{"formula": "TiZnLa₂O₆", "sg": "#148", "xc": "PBEsol", "volume [Å³ per atom]": 12.1, "measured": "TiZnLa2O6 (P21/c): volume 12.33 Å³/atom (diffraction)"}
{"formula": "MoWS4", "sg": "P-6m2", "xc": "GFN1-xTB (tight binding)", "remark": "doubtful: it relaxed to a cell whose proportions differ from the given one's by over 8%", "volume [Å³ per atom]": 17.3}